With r2SCAN+U, we obtain for Cu2VO3 [P1, #1] a mean atomic volume of 11.2 Å³ per atom. When ZnAl2S4 (Fd-3m) is measured, the volume is 17.88 Å³/atom (diffraction). With DFT-r2SCAN, we obtain for ZnAl2S4 [P21, #4] a mean atomic volume of 24.9 Å³ per atom. Calculations on YAgS2 [R-3m, #166] with DFT-r2SCAN yield a mean atomic volume of 21.4 Å³ per atom. Calculations on Cu3Ga2P4 [R3m, #160] with r2SCAN+rVV10 yield a mean atomic volume of 16.9 Å³ per atom. With DFT-r2SCAN, we obtain for Li2Mn2GaTe5 [C2, #5] a mean atomic volume of 30.6 Å³ per atom. Calculations on Ti6CuGa [P4/mmm] with DFT-r2SCAN yield a mean atomic volume of 16.1 Å³ per atom. Calculations on Hf2TaC2N [P-3m1] with DFT-r2SCAN yield a mean atomic volume of 11.7 Å³ per atom. Calculations on Cu3MgAl2O6 [C2/m] with DFT-r2SCAN yield a mean atomic volume of 10.3 Å³ per atom. With DFT-r2SCAN, we obtain for CsFeMoO5 [P31, #144] a mean atomic volume of 21.3 Å³ per atom. Calculations on Ag3(HSeO4)(SeO4) [P1] with DFT-r2SCAN yield a mean atomic volume of 13.7 Å³ per atom. With DFT-r2SCAN, we obtain for Ti3Sn [Cmcm] a mean atomic volume of 18.0 Å³ per atom. Calculations on HfTi2N4 [C2/c, #15] with DFT-r2SCAN yield a mean atomic volume of 11.5 Å³ per atom. With DFT-r2SCAN, we obtain for Sc2NbO5 [P-1, #2] a mean atomic volume of 11.4 Å³ per atom. With r2SCAN+U, we obtain for SrZnNiO3 [Pmmn, #59] a mean atomic volume of 12.1 Å³ per atom. Calculations on h-W2N3 (no spin) with DFT-r2SCAN yield a mean atomic volume of 11.5 Å³ per atom. Calculations on Mn4Ni [I4/m, #87] with DFT-r2SCAN yield a mean atomic volume of 13.8 Å³ per atom. Calculations on Nb8C [C2/m, #12] with DFT-r2SCAN yield a mean atomic volume of 16.7 Å³ per atom. Calculations on Al2MoSe4 [P-1, #2] (no spin) with r2SCAN+rVV10 yield a mean atomic volume of 23.1 Å³ per atom. Calculations on Y6B [Pmma, #51] with DFT-r2SCAN yield a mean atomic volume of 29.2 Å³ per atom. With r2SCAN+rVV10, we obtain for BiAl2O5 [P21, #4] a mean atomic volume of 13.2 Å³ per atom. With r2SCAN+rVV10, we obtain for InGaSe [R-3m, #166] a mean atomic volume of 25.9 Å³ per atom. Calculations on W3GeSi5 [P-4m2] with DFT-r2SCAN yield a mean atomic volume of 13.7 Å³ per atom. With DFT-r2SCAN, we obtain for La2MgO4 [Pnma, #62] a mean atomic volume of 16.8 Å³ per atom. Calculations on LuRhO3 [Pnma, #62] with DFT-r2SCAN yield a mean atomic volume of 11.1 Å³ per atom. With DFT-HSE06, we obtain for Zn2Ge4(NH3)4(CH3)4SeS7 [P1, #1] a mean atomic volume of 19.0 Å³ per atom. With r2SCAN+rVV10, we obtain for GeSe3 [Pna21, #33] a mean atomic volume of 27.5 Å³ per atom. Calculations on Sr3V2MoGe3 [Pmmn] with DFT-r2SCAN yield a mean atomic volume of 23.9 Å³ per atom. With DFT-r2SCAN, we obtain for HfTa3Sn4 [Fmmm] a mean atomic volume of 20.8 Å³ per atom. With r2SCAN+rVV10, we obtain for Cu3Nb2N3S [P63/mmc] a mean atomic volume of 12.6 Å³ per atom. With r2SCAN+rVV10, we obtain for Au5SbS4 [P1, #1] a mean atomic volume of 23.3 Å³ per atom. Experiment gives ZrO2 (P21/c) a volume of 11.70 Å³/atom (diffraction). Calculations on rutile-type ZrO2 [P42/mnm, #136] with DFT-HSE06 yield a mean atomic volume of 12.8 Å³ per atom. With DFT-r2SCAN, we obtain for Nb11Tc7O52 [P3] a mean atomic volume of 14.8 Å³ per atom.